Calculated properties

formula	space group	system	functional	remark	result	experimental value
C4H14Cl2CoN2O6	P21/c	-	PET-OMat-S (machine-learned potential)	-	mean atomic volume 11 Å3/atom	volume = 10.00 Å³/atom (120 K, diffraction)
Zr4Fe2Pt2SbAs3	C2	-3% biaxial strain in the (100) plane	PBEsol+DMFT	-	max. long-lived d moment (PM state) 0.000 Bohr magnetons; largest instantaneous d-electron local moment 1.664 Bohr magnetons	-
Fe$_{2}$Si$_{8}$As$_{3}$P$_{5}$	P1, No. 1	P1 chemical order, 42% hetero-pairs	MS0	doubtful: it includes the strain energy of another functional's geometry	relative energy vs. the P1 ordering with 58% heteroatomic pairs -0.054 meV/atom	-
Rb$_{3}$CsAg$_{2}$Bi$_{2}$	Pm, No. 6	-	optB88-vdW	-	effective mass of electrons 0.16 mₑ	-